Relaxed structures from a DFT study of Ge on Se's site in ZnSe (F-43m)

They can include metastable forms and reference structures, such as a clean host or a free molecule. Learned potentials proposed many of the starting structures, and made any amorphous part.

A periodic cell (GeSe26Zn27, charge +4), relaxed in r2SCAN:
54
Lattice="-8.4998 0 8.4998 0 8.4998 8.4998 -8.4998 8.4998 0" pbc="T T T"
Zn -2.928 5.769 2.995
Zn -5.322 8.183 3.182
Zn -0.317 3.151 3.317
Se -4.215 4.178 4.288
Se -7.096 7.049 4.286
Se -9.914 9.832 4.291
Zn -5.511 5.765 5.578
Zn -2.892 8.342 5.607
Zn -11.338 5.673 5.672
Zn -8.454 8.506 5.747
Zn -11.287 11.279 5.726
Zn -8.439 14.094 5.74
Zn -5.665 11.279 5.756
Se -7.138 4.203 7.127
Se -9.937 7.087 7.072
Se -12.729 9.836 7.095
Se -7.061 9.884 7.13
Se -9.89 12.705 7.122
Se -4.205 7.035 7.166
Zn -5.205 3.154 8.2
Zn -0.319 8.033 8.193
Zn -8.487 5.87 8.515
Zn -11.267 8.508 8.548
Zn -5.667 8.492 8.526
Zn -8.48 11.301 8.528
Zn -3.033 11.328 8.535
Zn -11.278 14.099 8.567
Zn -5.677 14.091 8.556
Ge -8.178 2.547 8.811
Se -9.862 4.189 9.866
Se -12.721 7.044 9.906
Se -9.881 9.885 9.943
Se -7.071 12.703 9.939
Se -7.047 7.081 9.963
Se -4.267 9.876 9.957
Se -12.717 12.731 10.021
Se -9.91 15.543 10.005
Zn -8.485 8.494 11.338
Zn -2.874 8.494 11.348
Zn -11.253 11.28 11.342
Zn -5.669 11.321 11.339
Zn -8.449 14.096 11.334
Zn -5.654 5.707 11.361
Se -7.054 9.875 12.739
Se -9.934 12.766 12.75
Se -9.833 7.028 12.801
Se -12.686 9.925 12.822
Se -15.493 12.726 12.795
Se -12.737 15.572 12.77
Zn -8.476 11.333 13.967
Zn -5.664 8.492 14.13
Se -12.754 12.761 15.578
Se -15.508 15.545 15.601
Se -9.849 9.992 15.652

A periodic cell (GeSe26Zn27, charge +3, net moment 1 μB), relaxed in r2SCAN:
54
Lattice="-8.4998 0 8.4998 0 8.4998 8.4998 -8.4998 8.4998 0" pbc="T T T"
Zn -5.657 2.82 2.851
Zn -2.886 5.72 2.975
Zn -0.239 3.07 3.196
Zn -5.342 8.194 3.164
Se -4.219 4.189 4.287
Se -7.093 7.041 4.292
Se -9.915 9.843 4.294
Zn -5.528 5.722 5.62
Zn -2.859 8.364 5.645
Zn -11.331 5.669 5.678
Zn -8.454 8.501 5.737
Zn -11.293 11.299 5.715
Zn -5.66 11.284 5.747
Zn -8.463 14.114 5.723
Se -7.087 4.258 7.068
Se -9.926 7.082 7.081
Se -12.719 9.846 7.092
Se -7.062 9.889 7.132
Se -9.891 12.712 7.119
Se -4.21 7.044 7.157
Zn -5.321 3.069 8.274
Zn -0.245 8.142 8.266
Zn -8.491 5.794 8.515
Zn -11.274 8.502 8.549
Zn -5.658 8.484 8.523
Zn -8.484 11.307 8.524
Zn -2.969 11.325 8.531
Zn -11.286 14.116 8.546
Zn -5.672 14.101 8.556
Ge -8.213 2.583 8.786
Se -9.933 4.253 9.92
Se -12.715 7.04 9.912
Se -9.879 9.889 9.944
Se -4.259 9.883 9.95
Se -7.067 12.699 9.94
Se -7.056 7.075 9.952
Se -12.71 12.736 10.002
Se -9.912 15.538 9.996
Zn -8.486 8.485 11.347
Zn -2.863 8.495 11.347
Zn -11.264 11.285 11.346
Zn -8.449 14.102 11.337
Zn -14.155 14.194 11.355
Se -7.06 9.884 12.748
Se -9.848 7.041 12.795
Se -12.688 9.925 12.82
Se -15.505 12.734 12.801
Se -9.924 12.759 12.757
Se -12.737 15.571 12.771
Zn -8.48 11.328 14.037
Zn -5.663 8.493 14.144
Se -9.912 9.94 15.595
Se -12.748 12.757 15.586
Se -15.515 15.539 15.597

A periodic cell (GeSe26Zn27, charge +3, net moment 1 μB), relaxed in r2SCAN:
54
Lattice="-8.4998 0 8.4998 0 8.4998 8.4998 -8.4998 8.4998 0" pbc="T T T"
Zn -5.686 5.635 0.084
Zn -2.961 5.725 2.84
Zn -8.461 5.638 2.869
Zn -0.51 3.147 3.06
Zn -5.458 8.527 3.089
Se -7.111 7.179 4.216
Se -4.295 4.248 4.254
Se -9.979 9.861 4.253
Zn -2.928 2.795 5.648
Zn -5.701 5.729 5.595
Zn -11.34 5.677 5.709
Zn -8.504 8.526 5.713
Zn -0.154 5.672 5.773
Zn -2.721 8.391 5.817
Zn -5.581 11.248 5.846
Se -7.194 4.358 7.01
Se -4.279 7.021 7.125
Se -9.963 7.136 7.088
Se -12.819 9.865 7.097
Se -7.09 9.882 7.135
Se -9.946 12.624 7.101
Zn -5.536 3.129 8.097
Zn -0.31 8.117 8.242
Zn -2.794 5.651 8.42
Zn -8.551 5.762 8.5
Zn -11.34 8.526 8.545
Zn -5.679 8.475 8.54
Zn -2.907 11.299 8.53
Zn -8.48 11.293 8.567
Se -10.043 4.347 9.852
Se -7.106 7.061 9.936
Se -12.838 7.175 9.934
Se -4.291 9.9 9.935
Se -9.912 9.881 9.955
Se -7.099 12.727 9.952
Se -9.983 15.485 9.978
Se -12.838 12.559 10.052
Ge -14.836 10.936 10.678
Zn -5.687 5.751 11.348
Zn -2.931 8.485 11.322
Zn -8.502 8.476 11.359
Zn -5.695 11.321 11.354
Zn -11.188 11.261 11.464
Se -15.484 12.513 12.648
Se -9.918 7.016 12.753
Se -7.117 9.898 12.755
Se -9.9 12.783 12.808
Se -12.77 15.557 12.788
Se -12.561 9.903 12.974
Zn -5.73 8.493 14.123
Zn -8.507 11.303 14.148
Se -12.751 12.78 15.638
Se -15.574 15.484 15.563
Se -9.867 9.933 15.677

A periodic cell (GeSe26Zn27, charge +3, net moment 1 μB), relaxed in r2SCAN:
54
Lattice="-8.4998 0 8.4998 0 8.4998 8.4998 -8.4998 8.4998 0" pbc="T T T"
Zn -2.747 5.534 2.922
Zn -0.315 3.14 3.229
Se -7.123 7.154 4.151
Se -4.311 4.219 4.29
Se -9.994 9.885 4.344
Zn -2.784 2.977 5.645
Zn -5.722 5.771 5.592
Zn -2.96 8.5 5.575
Zn -0.115 5.63 5.714
Zn -8.478 8.5 5.706
Zn -5.686 11.278 5.691
Se -7.2 4.339 6.972
Se -9.93 7.073 7.058
Se -4.295 7.096 7.059
Se -7.098 9.905 7.097
Se -9.953 12.744 7.199
Se -12.967 9.796 7.339
Zn -5.422 3.411 8.162
Zn -0.408 8.391 8.198
Zn -8.528 5.718 8.522
Zn -2.88 5.765 8.525
Zn -5.697 8.497 8.5
Zn -8.487 11.289 8.537
Zn -2.892 11.304 8.511
Zn -11.232 8.413 8.588
Zn -5.584 13.98 8.568
Ge -14.927 9.119 8.908
Se -9.881 4.169 9.889
Se -12.611 6.885 9.924
Se -7.117 7.09 9.92
Se -9.923 9.902 9.944
Se -4.288 9.906 9.911
Se -7.096 12.71 9.943
Se -9.922 15.637 9.938
Se -12.759 12.819 9.981
Zn -13.99 8.309 11.307
Zn -8.523 8.479 11.342
Zn -2.906 8.539 11.326
Zn -11.328 11.327 11.318
Zn -5.689 11.293 11.339
Zn -8.498 14.16 11.3
Zn -5.73 5.748 11.354
Se -12.833 9.929 12.645
Se -9.95 12.785 12.695
Se -9.926 7.067 12.793
Se -7.12 9.897 12.75
Se -15.574 12.8 12.85
Se -12.753 15.585 12.761
Zn -5.715 8.483 14.069
Zn -8.546 11.351 14.06
Zn -11.344 14.161 14.16
Se -10.045 9.986 15.433
Se -12.737 12.7 15.542
Se -15.485 15.591 15.737

A periodic cell (GeSe26Zn27, charge +4), relaxed in r2SCAN with forces of up to 0.15 eV/Å left:
54
Lattice="-8.4998 0 8.4998 0 8.4998 8.4998 -8.4998 8.4998 0" pbc="T T T"
Zn -2.871 5.606 2.741
Zn -0.466 3.084 3.115
Zn -5.374 8.007 3.152
Se -4.249 4.214 4.207
Se -7.128 6.984 4.328
Se -9.978 9.837 4.313
Zn -2.868 2.877 5.669
Zn -5.592 5.597 5.669
Zn -11.328 5.67 5.663
Zn -0.107 5.764 5.659
Zn -8.491 8.489 5.725
Zn -5.689 11.323 5.784
Se -4.245 7.097 7.023
Se -9.869 12.727 7.025
Se -7.026 4.16 7.149
Se -9.928 7.063 7.087
Se -7.084 9.89 7.086
Se -12.811 9.961 7.163
Zn -0.313 8.192 8.122
Zn -2.678 5.799 8.346
Zn -8.498 5.697 8.51
Zn -11.29 8.499 8.525
Zn -5.655 8.504 8.477
Zn -8.475 11.33 8.482
Zn -2.919 11.278 8.464
Zn -5.711 14.079 8.481
Ge -14.19 11.302 8.642
Se -9.946 4.206 9.808
Se -12.769 7.039 9.827
Se -12.63 12.858 9.793
Se -7.077 7.086 9.873
Se -9.891 9.912 9.883
Se -4.266 9.889 9.895
Se -7.083 12.71 9.902
Se -9.867 15.608 9.943
Zn -14.478 11.03 11.058
Zn -5.616 5.812 11.269
Zn -8.467 8.52 11.287
Zn -2.883 8.512 11.294
Zn -5.669 11.31 11.296
Zn -11.182 11.388 11.259
Zn -8.464 14.114 11.293
Se -9.934 7.053 12.617
Se -12.835 9.983 12.599
Se -15.52 12.65 12.606
Se -7.077 9.907 12.715
Se -9.891 12.766 12.762
Se -12.729 15.594 12.77
Zn -11.266 8.399 14.125
Zn -5.704 8.518 14.107
Zn -8.482 11.287 14.098
Se -9.966 9.93 15.492
Se -15.55 15.535 15.518
Se -12.747 12.746 15.554

A periodic cell (GeSe26Zn27, charge +3, net moment 1 μB), relaxed in r2SCAN with forces of up to 0.10 eV/Å left:
54
Lattice="-8.4998 0 8.4998 0 8.4998 8.4998 -8.4998 8.4998 0" pbc="T T T"
Zn -2.879 5.62 2.778
Zn -8.453 5.672 2.781
Zn -0.424 3.091 3.151
Zn -5.383 8.086 3.178
Se -4.27 4.208 4.221
Se -7.102 6.989 4.359
Se -9.984 9.859 4.35
Zn -0.076 5.7 5.627
Zn -2.924 2.874 5.721
Zn -5.594 5.568 5.726
Zn -11.31 5.687 5.668
Zn -8.489 8.491 5.742
Zn -5.674 11.312 5.747
Se -9.889 12.725 7.044
Se -9.926 7.071 7.12
Se -4.234 7.09 7.051
Se -7.074 9.903 7.095
Se -7.055 4.112 7.183
Se -12.882 9.913 7.166
Zn -2.67 5.804 8.401
Ge -6.405 2.089 8.457
Zn -8.495 5.664 8.519
Zn -11.34 8.507 8.525
Zn -5.661 8.496 8.491
Zn -8.49 11.326 8.492
Zn -2.909 11.284 8.458
Zn -5.71 14.086 8.474
Se -9.957 4.203 9.847
Se -12.794 7.043 9.862
Se -7.083 7.08 9.887
Se -9.913 9.913 9.888
Se -4.259 9.893 9.898
Se -7.084 12.716 9.907
Se -12.634 12.852 9.864
Se -9.789 15.689 9.889
Zn -14.229 11.235 10.842
Zn -5.535 5.825 11.235
Zn -11.154 11.478 11.242
Zn -8.483 8.52 11.286
Zn -2.828 8.524 11.28
Zn -5.688 11.295 11.308
Se -9.929 7.048 12.642
Se -12.781 10.003 12.617
Se -15.488 12.662 12.6
Se -7.091 9.895 12.73
Se -12.68 15.605 12.744
Se -9.862 12.818 12.753
Zn -11.288 8.423 14.119
Zn -5.645 8.497 14.077
Zn -8.482 11.355 14.09
Se -9.968 9.951 15.466
Se -12.743 12.751 15.548
Se -15.53 15.504 15.467
Zn -8.606 8.38 16.638

A periodic cell (GeSe26Zn27, charge +1, net moment 1 μB), relaxed in r2SCAN with forces of up to 0.10 eV/Å left:
54
Lattice="-8.4998 0 8.4998 0 8.4998 8.4998 -8.4998 8.4998 0" pbc="T T T"
Zn -5.669 5.679 0.012
Zn -8.487 5.679 2.823
Zn -2.845 5.661 2.846
Se -9.865 9.888 4.205
Se -4.244 4.212 4.252
Se -7.064 7.065 4.259
Zn -11.332 5.676 5.662
Zn -5.647 5.657 5.657
Zn -2.828 8.445 5.668
Zn -8.458 8.488 5.678
Zn -11.328 11.33 5.667
Zn -5.63 11.312 5.697
Zn -8.508 14.159 5.678
Se -7.138 4.263 7.053
Se -4.248 7.047 7.092
Se -9.93 7.109 7.072
Se -12.793 9.888 7.128
Se -7.07 9.909 7.091
Se -9.91 12.711 7.085
Zn -5.606 3.02 8.404
Zn -8.508 5.717 8.49
Zn -11.327 8.49 8.543
Zn -5.658 8.494 8.496
Zn -8.484 11.321 8.513
Zn -2.857 11.318 8.468
Zn -11.314 14.16 8.489
Se -9.932 4.258 9.868
Se -12.752 7.078 9.941
Se -7.08 7.085 9.915
Ge -15.569 9.745 9.927
Se -9.909 9.909 9.926
Se -4.251 9.913 9.905
Se -7.079 12.746 9.916
Se -9.903 15.584 9.896
Se -12.737 12.747 9.958
Zn -5.657 5.711 11.337
Zn -8.502 8.494 11.336
Zn -2.837 8.494 11.29
Zn -5.674 11.325 11.32
Zn -8.576 3.022 11.409
Zn -14.12 8.553 11.409
Zn -11.311 11.312 11.36
Se -9.906 7.047 12.746
Se -7.09 9.913 12.741
Se -9.917 12.772 12.738
Se -12.692 9.908 12.807
Se -15.528 12.752 12.77
Se -12.735 15.607 12.754
Zn -8.533 11.319 14.128
Zn -5.7 8.492 14.15
Se -9.966 9.916 15.526
Se -12.75 12.772 15.586
Se -15.591 15.574 15.581
Zn -8.543 8.569 16.924

A periodic cell (GeSe63Zn64, charge +4), relaxed in r2SCAN:
128
Lattice="-11.333 0 11.333 0 11.333 11.333 -11.333 11.333 0" pbc="T T T"
Zn -8.486 5.661 2.846
Zn -5.639 8.481 2.851
Zn -3.037 5.877 3.052
Zn -8.138 10.989 3.194
Zn -0.34 3.182 3.311
Se -4.246 4.207 4.27
Se -7.07 7.077 4.261
Se -9.935 9.897 4.276
Se -12.772 12.693 4.288
Zn -5.655 5.668 5.674
Zn -14.162 8.503 5.67
Zn -8.478 8.481 5.692
Zn -2.827 8.493 5.678
Zn -11.298 11.334 5.738
Zn -5.633 11.315 5.699
Zn -8.491 14.136 5.741
Zn -14.172 14.154 5.739
Zn -11.313 17.008 5.742
Se -7.062 4.208 7.084
Se -9.945 7.088 7.08
Se -4.237 7.074 7.094
Se -12.753 9.918 7.082
Se -7.068 9.907 7.097
Se -15.573 12.714 7.094
Se -9.908 12.746 7.118
Se -12.733 15.569 7.102
Zn -8.282 5.875 8.297
Zn -3.028 11.121 8.303
Zn -16.996 8.503 8.504
Zn -5.652 8.494 8.505
Zn -11.329 8.551 8.506
Zn -14.142 11.329 8.524
Zn -8.484 11.324 8.514
Zn -16.93 14.155 8.494
Zn -11.326 14.163 8.54
Zn -5.708 14.168 8.509
Zn -14.156 16.992 8.511
Zn -8.488 16.981 8.529
Zn -11.313 19.762 8.495
Se -12.777 7.118 9.888
Se -15.585 9.918 9.913
Se -9.91 9.924 9.923
Se -18.38 12.694 9.893
Se -12.738 12.74 9.928
Se -7.087 12.749 9.923
Se -15.565 15.57 9.933
Se -9.904 15.574 9.928
Se -12.734 18.399 9.932
Se -9.99 4.205 9.964
Se -7.059 7.083 9.965
Se -4.244 9.897 9.965
Zn -8.023 3.184 10.992
Zn -0.347 10.859 10.985
Zn -11.327 5.898 11.335
Zn -14.158 8.551 11.335
Zn -8.488 8.552 11.333
Zn -11.319 11.345 11.344
Zn -5.713 11.33 11.332
Zn -14.127 14.164 11.34
Zn -8.508 14.159 11.346
Zn -3.056 14.172 11.339
Zn -11.326 16.965 11.34
Zn -5.711 16.996 11.334
Zn -16.929 11.335 11.367
Zn -16.925 17.009 11.353
Zn -14.17 19.763 11.353
Zn -8.495 19.772 11.371
Ge -11.022 2.535 11.638
Se -12.694 4.199 12.671
Se -15.584 7.087 12.719
Se -18.389 9.897 12.729
Se -9.89 7.132 12.775
Se -12.743 9.925 12.754
Se -7.074 9.914 12.768
Se -15.549 12.747 12.757
Se -9.906 12.743 12.759
Se -4.293 12.73 12.773
Se -18.376 15.61 12.815
Se -12.738 15.575 12.762
Se -7.088 15.581 12.753
Se -15.571 18.409 12.793
Se -9.911 18.387 12.755
Se -12.772 21.214 12.81
Zn -8.492 5.732 14.175
Zn -11.333 8.553 14.175
Zn -14.152 11.325 14.18
Zn -8.499 11.337 14.166
Zn -2.89 11.333 14.171
Zn -16.926 14.137 14.174
Zn -11.318 14.16 14.157
Zn -5.714 14.172 14.174
Zn -14.137 16.982 14.177
Zn -16.999 19.839 14.181
Zn -11.295 19.772 14.172
Se -12.699 7.081 15.606
Se -15.568 9.907 15.596
Se -9.898 9.913 15.59
Se -12.743 12.75 15.577
Se -7.076 12.736 15.589
Se -18.38 12.778 15.618
Se -21.183 15.609 15.625
Se -15.582 15.591 15.588
Se -9.912 15.582 15.577
Se -18.402 18.419 15.597
Se -12.75 18.426 15.586
Se -15.58 21.244 15.594
Zn -11.333 11.33 16.951
Zn -14.157 14.169 16.955
Zn -8.49 14.173 16.951
Zn -16.993 17.002 17.007
Zn -11.331 16.997 16.954
Zn -19.819 19.839 17
Zn -17 22.659 16.999
Se -12.7 9.897 18.42
Se -9.893 12.73 18.37
Se -15.577 12.782 18.42
Se -18.41 15.59 18.418
Se -12.78 15.617 18.389
Se -21.205 18.407 18.428
Se -15.591 18.431 18.409
Se -18.406 21.244 18.419
Zn -11.325 14.173 19.607
Zn -8.496 11.334 19.775
Zn -14.188 17.034 19.811
Se -15.608 15.617 21.219
Se -18.413 18.425 21.249
Se -21.189 21.213 21.225
Se -12.692 12.837 21.305

A periodic cell (GeSe63Zn64, charge +3, net moment 1 μB), relaxed in r2SCAN:
128
Lattice="-11.333 0 11.333 0 11.333 11.333 -11.333 11.333 0" pbc="T T T"
Zn -8.508 8.496 0.038
Zn -8.502 5.669 2.835
Zn -2.955 5.719 2.812
Zn -11.297 8.498 2.829
Zn -5.692 8.527 2.843
Zn -0.514 3.146 3.069
Se -4.281 4.253 4.239
Se -7.097 7.1 4.243
Se -9.914 9.989 4.218
Se -12.813 12.698 4.266
Zn -8.498 8.532 5.643
Zn -2.919 2.826 5.671
Zn -5.688 5.681 5.66
Zn -2.832 8.473 5.673
Zn -11.321 11.331 5.704
Zn -5.528 11.219 5.808
Zn -8.405 14.063 5.801
Zn -0.236 5.856 5.871
Se -9.95 7.137 7.033
Se -7.105 4.251 7.064
Se -4.247 7.053 7.089
Se -12.77 9.931 7.072
Se -7.083 9.886 7.115
Se -15.615 12.726 7.078
Se -9.919 12.729 7.118
Se -12.764 15.518 7.087
Zn -5.688 2.83 8.448
Zn -8.523 5.726 8.39
Zn -11.347 8.531 8.492
Zn -5.662 8.47 8.505
Zn -14.172 11.344 8.504
Zn -8.488 11.316 8.529
Zn -2.841 11.308 8.498
Zn -11.311 14.156 8.544
Zn -5.675 14.164 8.521
Zn -14.17 16.974 8.506
Zn -8.493 16.983 8.55
Zn -11.336 19.789 8.47
Se -10.014 4.343 9.809
Se -12.78 7.12 9.896
Se -7.132 7.066 9.912
Se -15.605 9.935 9.907
Se -9.927 9.914 9.919
Se -4.253 9.892 9.922
Se -18.429 12.705 9.885
Se -12.752 12.743 9.918
Se -7.089 12.748 9.921
Se -15.581 15.516 9.908
Se -9.916 15.578 9.936
Se -12.758 18.397 9.915
Zn -8.338 3.113 10.884
Zn -0.348 11 11
Zn -5.505 5.806 11.135
Zn -11.36 5.75 11.313
Zn -14.184 8.535 11.325
Zn -8.508 8.534 11.337
Zn -11.333 11.337 11.336
Zn -5.688 11.315 11.314
Zn -8.501 14.157 11.347
Zn -2.934 14.154 11.31
Zn -11.333 16.999 11.336
Zn -5.702 17.009 11.331
Zn -14.211 19.779 11.336
Zn -16.977 11.334 11.357
Zn -14.128 14.154 11.358
Se -12.861 4.334 12.661
Se -15.639 7.135 12.721
Se -9.928 7.092 12.741
Se -12.749 9.914 12.743
Se -7.096 9.916 12.749
Se -9.924 12.747 12.747
Se -4.299 12.75 12.737
Se -7.098 15.591 12.745
Se -18.451 9.979 12.759
Se -15.551 12.728 12.754
Se -18.509 15.376 12.846
Se -12.737 15.58 12.753
Se -15.614 18.379 12.786
Se -9.918 18.414 12.752
Se -12.789 21.221 12.774
Ge -20.477 13.77 13.47
Zn -8.504 5.76 14.138
Zn -2.924 11.331 14.132
Zn -11.328 8.537 14.159
Zn -5.711 8.51 14.172
Zn -14.138 11.316 14.181
Zn -8.515 11.344 14.156
Zn -11.324 14.161 14.166
Zn -5.709 14.174 14.162
Zn -14.121 16.989 14.174
Zn -16.854 14.074 14.27
Zn -19.623 11.342 14.375
Se -21.128 15.323 15.413
Se -12.761 7.067 15.531
Se -15.554 9.886 15.586
Se -9.922 9.919 15.576
Se -12.749 12.75 15.581
Se -7.1 12.746 15.573
Se -15.557 15.608 15.601
Se -9.926 15.591 15.572
Se -18.422 18.384 15.589
Se -12.746 18.447 15.57
Se -15.609 21.234 15.575
Se -18.225 12.717 15.77
Zn -8.501 8.517 16.963
Zn -11.358 11.32 16.985
Zn -5.7 11.325 16.977
Zn -14.147 14.163 16.998
Zn -8.512 14.173 16.963
Zn -16.987 16.996 17.021
Zn -11.339 17.01 16.969
Zn -14.176 19.838 16.993
Se -12.748 9.892 18.418
Se -9.935 12.752 18.378
Se -18.411 15.602 18.439
Se -12.769 15.614 18.396
Se -21.217 18.389 18.401
Se -15.594 18.433 18.412
Se -18.433 21.237 18.404
Se -15.542 12.767 18.462
Zn -11.362 14.16 19.74
Zn -8.54 11.334 19.76
Zn -14.181 17.021 19.824
Zn -17.01 19.841 19.83
Se -12.765 12.794 21.239
Se -15.609 15.611 21.235
Se -21.234 21.227 21.226
Se -18.433 18.445 21.256

A periodic cell (GeSe26Zn27, charge +1, net moment 1 μB), relaxed in r2SCAN with forces of up to 0.12 eV/Å left:
54
Lattice="-8.4998 0 8.4998 0 8.4998 8.4998 -8.4998 8.4998 0" pbc="T T T"
Zn -5.663 5.661 0.076
Zn -0.402 2.883 2.774
Zn -5.671 2.839 2.875
Zn -8.423 5.656 2.917
Zn -2.939 5.753 2.89
Zn -5.63 8.599 3.012
Se -4.272 4.253 4.298
Se -7.064 7.099 4.329
Se -10.012 9.882 4.312
Zn -8.497 14.036 5.582
Zn -5.692 0.018 5.675
Zn -2.914 2.84 5.743
Zn -8.456 2.873 5.686
Zn -11.34 5.686 5.7
Zn -5.644 5.703 5.718
Zn -8.506 8.505 5.706
Zn -5.626 11.286 5.701
Zn -2.725 8.482 5.76
Se -7.108 4.323 7.108
Se -9.973 7.136 7.113
Se -4.197 7.081 7.137
Se -7.076 9.902 7.107
Se -9.89 12.703 7.092
Se -12.857 9.929 7.171
Zn -0.275 8.177 8.223
Zn -5.716 2.979 8.545
Zn -8.536 5.737 8.502
Zn -5.666 8.487 8.517
Zn -8.484 11.307 8.534
Zn -2.911 11.349 8.53
Zn -11.269 14.166 8.515
Zn -11.386 8.533 8.557
Se -10.077 4.385 9.877
Se -7.086 7.077 9.937
Se -9.916 9.909 9.946
Se -4.278 9.91 9.942
Se -12.834 7.155 9.978
Se -7.084 12.733 9.952
Se -12.674 12.764 9.96
Se -9.886 15.571 10.013
Ge -15.371 10.314 10.421
Zn -5.662 5.658 11.32
Zn -8.499 8.5 11.347
Zn -2.907 8.495 11.361
Zn -11.278 11.336 11.398
Se -15.539 12.537 12.594
Se -9.884 7.048 12.771
Se -7.099 9.916 12.772
Se -9.897 12.778 12.805
Se -12.789 15.562 12.782
Se -12.596 9.913 12.89
Se -15.576 15.479 15.535
Se -12.781 12.769 15.595
Se -9.869 9.985 15.661

A periodic cell (GeSe63Zn64, charge +4), relaxed in r2SCAN:
128
Lattice="-11.333 0 11.333 0 11.333 11.333 -11.333 11.333 0" pbc="T T T"
Zn -2.911 5.672 2.821
Zn -5.658 8.419 2.823
Zn -0.484 3.127 3.148
Zn -8.183 10.832 3.174
Se -4.265 4.228 4.246
Se -7.099 7.062 4.248
Se -9.979 9.847 4.314
Se -12.809 12.681 4.309
Zn -2.922 2.818 5.713
Zn -5.661 5.668 5.658
Zn -8.513 8.405 5.718
Zn -14.171 8.499 5.68
Zn -11.341 11.322 5.75
Zn -0.182 5.835 5.801
Zn -5.513 11.161 5.787
Zn -8.523 14.162 5.817
Se -7.089 4.239 7.066
Se -9.938 7.031 7.139
Se -4.241 7.087 7.062
Se -12.766 9.899 7.111
Se -7.12 9.911 7.068
Se -15.628 12.728 7.138
Se -9.929 12.733 7.119
Se -12.749 15.542 7.069
Zn -5.646 2.917 8.488
Zn -8.414 5.683 8.485
Zn -2.805 5.69 8.47
Zn -11.338 8.499 8.523
Zn -5.641 8.523 8.469
Zn -14.167 11.328 8.526
Zn -8.494 11.331 8.539
Zn -11.333 14.17 8.541
Zn -5.691 14.16 8.51
Zn -8.508 16.981 8.515
Se -12.749 7.061 9.922
Se -7.074 7.13 9.9
Se -15.606 9.92 9.926
Se -9.924 9.918 9.914
Se -4.243 9.923 9.904
Se -12.747 12.74 9.917
Se -7.085 12.748 9.919
Se -15.531 15.591 9.9
Se -9.915 15.578 9.92
Se -12.738 18.422 9.905
Se -9.855 4.196 9.992
Se -18.466 12.812 9.994
Zn -0.368 10.977 10.991
Zn -5.489 5.843 11.185
Zn -14.167 8.502 11.332
Zn -2.832 8.501 11.313
Zn -8.488 8.553 11.322
Zn -11.325 11.341 11.335
Zn -5.678 11.324 11.317
Zn -2.929 14.132 11.322
Zn -14.113 14.18 11.324
Zn -8.507 14.158 11.338
Zn -11.34 16.989 11.319
Zn -5.699 16.971 11.315
Zn -8.539 19.743 11.328
Zn -11.338 5.71 11.369
Zn -16.957 11.333 11.374
Ge -19.871 14.13 11.495
Se -18.302 15.701 12.646
Se -12.811 4.258 12.687
Se -15.6 7.063 12.706
Se -9.92 7.125 12.726
Se -18.403 9.853 12.694
Se -12.751 9.915 12.731
Se -7.079 9.925 12.749
Se -9.918 12.746 12.745
Se -15.541 12.75 12.733
Se -7.093 15.571 12.743
Se -4.285 12.738 12.754
Se -12.739 15.587 12.752
Se -9.926 18.379 12.758
Se -15.543 18.455 12.781
Se -12.763 21.235 12.804
Zn -20.104 13.896 13.93
Zn -8.455 5.833 14.109
Zn -16.844 14.218 14.108
Zn -11.33 8.549 14.161
Zn -5.663 8.545 14.167
Zn -14.119 11.338 14.162
Zn -8.5 11.347 14.151
Zn -2.913 11.328 14.158
Zn -11.319 14.166 14.152
Zn -5.703 14.163 14.165
Zn -14.125 17.005 14.167
Zn -8.502 16.962 14.166
Zn -11.339 19.755 14.159
Se -12.769 7.085 15.519
Se -15.58 9.896 15.52
Se -18.497 12.812 15.463
Se -21.189 15.502 15.455
Se -9.909 9.928 15.575
Se -7.089 12.739 15.583
Se -12.738 12.756 15.576
Se -15.567 15.607 15.596
Se -9.925 15.575 15.584
Se -18.394 18.438 15.595
Se -12.751 18.41 15.615
Se -15.59 21.249 15.615
Zn -14.168 8.501 16.979
Zn -8.495 8.549 16.991
Zn -11.338 11.33 16.976
Zn -5.69 11.341 17.003
Zn -14.124 14.173 16.988
Zn -8.503 14.164 16.962
Zn -16.983 17.025 17.008
Zn -11.329 16.978 17.002
Se -12.752 9.915 18.392
Se -15.595 12.777 18.389
Se -9.916 12.753 18.397
Se -18.405 15.596 18.407
Se -12.737 15.58 18.448
Se -21.221 18.41 18.395
Se -15.583 18.421 18.431
Se -18.421 21.268 18.45
Zn -11.347 8.476 19.786
Zn -14.201 11.319 19.779
Zn -8.557 11.335 19.799
Zn -11.337 14.115 19.796
Zn -14.177 16.998 19.836
Zn -17.007 19.83 19.839
Se -12.79 12.768 21.227
Se -15.599 15.576 21.231
Se -18.424 18.406 21.235
Se -21.234 21.218 21.238

A periodic cell (GeSe26Zn27, charge +4), relaxed in r2SCAN:
54
Lattice="-8.4998 0 8.4998 0 8.4998 8.4998 -8.4998 8.4998 0" pbc="T T T"
Zn -0.472 3.315 3.144
Zn -5.238 8.071 3.179
Se -4.254 4.229 4.171
Se -7.131 7.002 4.237
Se -9.973 9.873 4.219
Ge -7.13 9.928 4.22
Zn -2.901 2.858 5.663
Zn -5.636 5.59 5.66
Zn -8.678 8.31 5.757
Se -7.089 9.9 6.906
Se -7.134 4.225 7.025
Se -4.226 7.041 7.012
Se -12.761 9.857 7.023
Se -9.94 12.755 7.01
Se -10.01 6.994 7.124
Zn -5.363 3.131 8.129
Zn -0.316 8.186 8.12
Zn -5.616 8.438 8.41
Zn -8.559 11.382 8.421
Zn -8.448 5.683 8.468
Zn -2.834 5.657 8.47
Zn -11.33 8.554 8.493
Zn -2.863 11.269 8.467
Zn -5.741 14.154 8.494
Se -9.964 4.274 9.799
Se -12.759 7.07 9.834
Se -7.085 7.108 9.834
Se -9.873 9.902 9.841
Se -4.292 9.903 9.833
Se -7.083 12.687 9.843
Se -12.744 12.73 9.893
Se -9.909 15.564 9.891
Zn -5.634 5.752 11.197
Zn -2.924 8.459 11.197
Zn -11.234 11.352 11.211
Zn -8.522 14.065 11.212
Zn -11.352 5.675 11.27
Zn -8.492 8.501 11.281
Zn -5.678 11.311 11.286
Se -9.915 7.071 12.671
Se -7.088 9.899 12.676
Se -12.679 9.957 12.74
Se -9.914 12.736 12.703
Se -15.543 12.792 12.732
Se -12.757 15.577 12.694
Zn -5.695 8.514 14.056
Zn -8.481 11.303 14.056
Zn -11.339 14.167 14.056
Zn -8.54 5.724 14.16
Zn -11.275 8.458 14.154
Zn -13.977 11.498 14.248
Se -9.916 9.953 15.522
Se -15.544 15.576 15.524
Se -12.676 12.835 15.63
